sX-LDA predicts that intermetallic WNbMo6 in Amm2 has a theoretical VBM–CBM gap of 0.0 eV.
HSE06 hybrid DFT gives Ge2O3 in P21/c a theoretical VBM–CBM gap of 3.0 eV.
DFT (PBEsol) gives barium calcium sulfide (Ba2CaS3) in P-3m1 (remark: without LO-TO splitting) a top zone-centre optical mode of 270 1/cm.
BLYP gives barium strontium cadmium bromide (BaSrCdBr6) in Imm2 (remark: doubtful: it relaxed to a cell whose proportions differ from the given one's by over 8%) an average volume per atom of 38 Å^3/atom.
DD-RSH-CAM predicts that ordered In0.5Al0.5P in P-4m2 ((110) biaxial strain, ε = +1%) has a theoretical VBM–CBM gap of 2.2 eV. In the lab, In0.5Al0.5P (zincblende random alloy, F-43m) shows a smallest direct gap of 2.6 eV (film, low-temperature optical absorption).
HSE06 hybrid DFT gives GaAl3B2As6 in P3m1 a theoretical minimum direct band gap of 0.958 eV.
HSE03+SOC gives PtGeSi in P4/nmm a theoretical VBM–CBM gap of 0.0 eV.
MS0 predicts that sodium gold chloride (NaAu2Cl3) in I4/mmm (remark: doubtful: it relaxed to a cell whose proportions differ from the given one's by over 8%) has a theoretical minimum direct band gap of 2.356 eV.
HSE06 hybrid DFT gives Ti4S3O3 in C2 a total magnetic moment per atom of 0.4 μ_B/atom.
DFT (PBEsol) predicts that aluminum tungsten oxide (Al2WO6) in P-31m (biaxially strained by -3.6% in the (0001) plane, cell otherwise fixed) has a lowest optical phonon frequency at Γ (imaginary shown as negative) of 268.8 1/cm, an average high-frequency dielectric constant of 5.197, a static refractive index n(0) averaged over directions of 2.280 and a birefringence n∥ − n⊥ relative to the optic axis of 0.195.
MACE-MPA-0 (machine-learned potential) predicts that ordered BaSi0.5Ge0.5O3 in P21 has a bulk modulus K of 51 GPa.
AM05 predicts that potassium tin aluminum fluoride (KSnAlF6) in P1 has a theoretical VBM–CBM gap of 4.7 eV.
PET-OMat-S+D3(BJ) (machine-learned potential) predicts that ordered Ga0.75Al0.25Sb in Pm has an average volume per atom of 29 Å^3/atom.
DFT (PBEsol) predicts that intermetallic TiPt2Cu in I4/mmm has a c13 of 187.1 GPa, a c33 of 324.9 GPa, a c44 of 122.6 GPa, a Poisson's ratio (Hill) of 0.311, a vL (polycrystal) of 4.982 km s⁻¹ and an aggregate shear-wave velocity VS of 2.609 km s⁻¹.
PET-OMat-S+D3(BJ) (machine-learned potential) predicts that ordered Mg0.125Cd0.25Zn0.625S in P3m1 has an average volume per atom of 21 Å^3/atom.
WC gives intermetallic Hf3Fe2Ni in P4/mmm (+3% strain applied along the [100] axis) a density of states within about 0.2 eV of the Fermi energy of 0.891 states/eV per atom and a uniaxial stress (tension positive) of 5.695 GPa.
DFT-LDA gives barium silicide (BaSi2) in P6/mmm ((11-20) biaxial strain, ε = -2%) a density of states within about 0.2 eV of the Fermi energy of 0.583 states/eV per atom and a Fermi velocity averaged over the Fermi surface of 5.455 10⁵ m/s.
r2SCAN meta-GGA predicts that Sr3InO in Pm-3m (+1% biaxial strain in the (001) plane) has a lowest optical phonon frequency at Γ (imaginary shown as negative) of 83.15 1/cm, a basal-plane resistivity due to electron-phonon scattering at 300 K of 68.52 μΩ-cm, a ρc (phonon-limited, 300 K) of 63.47 μΩ-cm, an e-ph coupling constant of 0.444 and an electronic mean free path at T = 300 K of 4.326 nm.
HSE06 hybrid DFT gives Y2PSb in P4/mmm a formation energy per atom of -1.5 eV/atom.
PET-OMat-S (machine-learned potential) predicts that marcasite FeS2 ((001) biaxial strain, ε = +1.5%) has an average volume per atom of 14 Å^3/atom. Measurements on unstrained FeS2 (Pnnm) find a volume of 13.61 Å³/atom (diffraction).
HSE06 hybrid DFT gives copper yttrium telluride (CuYTe2) in I-42d an average volume per atom of 34 Å^3/atom.
r2SCAN+D3(BJ)-ATM predicts that CdZnSSe in Cm has an average high-frequency dielectric constant of 5.948 and a static refractive index n(0) averaged over directions of 2.439.
HSE06 hybrid DFT gives MgCd2SeTe2 in Cm (at 4 GPa) a theoretical VBM–CBM gap of 2.2 eV.
rMS-RPBEl predicts that TiCuSiP in P4/nmm (remark: doubtful: it includes the strain energy of another functional's geometry) has a formation energy per atom of -0.6 eV/atom.